Calculated properties

tetragonal Ruddlesden–Popper Ca3Mn2O7 was studied in CHGNet 0.3.0 (machine-learned potential) (remark: not the ground state), where its volume equals 11.6 Å³/atom. In experiments on Ca3Mn2O7 (Cmcm), the volume is 11.21 Å³/atom (diffraction).
tetragonal Ge3Se5Sn3Te (space group P4mm, No. 99) ((001) biaxial strain, ε = -0.8%) was studied in r2SCAN, where its volume equals 25.8 Å³/atom.
Within HSE12s, BaCu2Al (space group R-3m) is found to have a volume of 23.8 Å³/atom.
Within PBEsol, monoclinic Co4NiPt3 (space group Cm, No. 8) is found to have a volume of 12.4 Å³/atom.
Within HSE06, C11b AlCr2 (uniaxial strain ∥ [001]: +0.5%) is found to have a volume of 12.2 Å³/atom.
Within SevenNet-l3i5 (machine-learned potential), orthorhombic AuLaO3 (space group Ama2, No. 40) is found to have a volume of 15.5 Å³/atom. Experiment gives AuLaO3 (Pbcm) a volume of 15.02 Å³/atom (diffraction).
Within LDA+SOC, trigonal IrOSr6 (space group P-31m, No. 162) is found to have a volume of 36.4 Å³/atom.
monoclinic Hf2SSe5V (space group Cm, No. 8) was studied in rev-vdW-DF2, where its volume equals 22.6 Å³/atom.
tetragonal CaGa7MgSr (space group P-4m2, No. 115) was studied in r2SCAN, where its volume equals 20.8 Å³/atom.
Within PBEsol, hexagonal In3Pd2PtTa3 (space group P-62m, No. 189) is found to have a volume of 17.3 Å³/atom.
tetragonal Cu2DyGa2 (space group I4/mmm, No. 139) was studied in PET-OMat-S (machine-learned potential), where its volume equals 17.3 Å³/atom.
monoclinic N2O2Te3 (space group C2/c, No. 15) was studied in r2SCAN+D3(BJ), where its volume equals 17.5 Å³/atom.
Within PBEsol, monoclinic BaO5TiZr (space group C2/c, No. 15) is found to have a volume of 15.3 Å³/atom.
cubic Na3O4Sb (space group P-43n, No. 218) was studied in PBEsol, where its volume equals 15.1 Å³/atom. Measurements on Na3O4Sb (P2/c) find a volume of 12.21 Å³/atom (diffraction).
trigonal ordered Ba0.5Sr0.5Sc2O4 (space group P-31m, No. 162) was studied in SCAN+rVV10, where its volume equals 16.5 Å³/atom.
tetragonal Al2S3 (space group I4_1md, No. 109) was studied in MACE-MPA-0 (machine-learned potential), where its volume equals 24.4 Å³/atom.